{"compound": "W9VNb2", "space_group": "Immm", "method": "r²SCAN+SOC", "volume [Å³/atom]": 16.0}
{"compound": "Al5Ga4Zn(110) surface", "space_group": "P2/m", "system": "6.1 Å film", "method": "DFT-r2SCAN", "remark": "doubtful", "density of states within about 0.2 eV of the Fermi level [states/eV per atom]": 0.387}
{"compound": "Nb2Co3Sn", "space_group": "P63/mmc", "system": "(10-10) surface, 8.6 Å film", "method": "DFT-r2SCAN", "calculated band gap [eV]": 0.00}
{"compound": "InNiPdMg", "space_group": "F-43m", "system": "Cu_Pd defect, 25% Cu", "method": "SCAN", "density of states within about 0.4 eV of the Fermi level [states/eV per atom]": 0.475}
{"compound": "ZnMg2S2Se(110) surface", "space_group": "Cmc2_1", "system": "6.0 Å film", "method": "DFT-PBEsol", "surface energy [J/m2]": 0.50}
{"compound": "Y5Sb3", "space_group": "P6_3/mcm", "method": "AM05", "density of states within about 0.4 eV of the Fermi level [states/eV per atom]": 0.796}
{"compound": "Mg2Si", "space_group": "Fm-3m", "system": "Zr_Mg defect, 3.85% Zr", "method": "DFT-HSE06", "remark": "doubtful: the cells may be in different spin or electronic states, so their differences needn't come from the stated change", "calculated widest gap near the Fermi level [eV]": 0.777, "lab value": "undoped Mg2Si (Fm-3m): band gap 0.77 eV (extrapolated to 0 K)"}
{"compound": "AgRu5Y6(001) surface", "space_group": "Immm", "system": "7.2 Å film", "method": "DFT-r2SCAN", "density of states within about 0.2 eV of the Fermi level [states/eV per atom]": 1.087}
{"compound": "BiCuBaSe3", "space_group": "P-1", "system": "Co_Cu defect, 1 in 6", "method": "DFT-r2SCAN", "net spin moment of the cell [μB]": 2, "largest spin moment on one atom [μB]": 1.897}
{"compound": "WTaCN(11-20) surface", "space_group": "P-6m2", "system": "7.3 Å film", "method": "DFT-r2SCAN", "density of states within about 0.2 eV of the Fermi level [states/eV per atom]": 0.519}
{"compound": "RuB2", "space_group": "Pmmn", "system": "Sb substituting for Ru, 1 in 8", "method": "AM05", "density of states within about 0.4 eV of the Fermi level [states/eV per atom]": 0.326}
{"compound": "rhombohedral perovskite NbKO3", "system": "Ni_Nb defect, 25% Ni", "method": "WC", "remark": "doubtful: the moment doesn't fit the electron count, so bands are partly filled on this k-mesh", "net spin moment of the cell [μB]": 0.625, "largest spin moment on one atom [μB]": 0.057}
{"compound": "BiSO3F", "space_group": "P21/m", "system": "(010) surface, 10.6 Å film", "method": "HSE12+SOC", "electron affinity [eV]": 3.94}
{"compound": "Al5Ga2InN8", "space_group": "P3m1", "system": "neutral Ga_In defect, 64-atom cell, from the pure elements", "method": "PET-OMat-S+D3(BJ) (machine-learned potential)", "formation energy [eV]": -1.84}
{"compound": "MnVZr2Ge2(001) surface", "space_group": "P-4m2", "system": "7.1 Å film", "method": "DFT-PBEsol", "surface energy [J/m2]": 1.97}
{"compound": "Ga4Rh(101) surface", "space_group": "P-42_1c", "system": "7.9 Å film", "method": "rSCAN", "remark": "doubtful: it includes the strain energy of another functional's geometry", "surface energy [J/m2]": 0.47}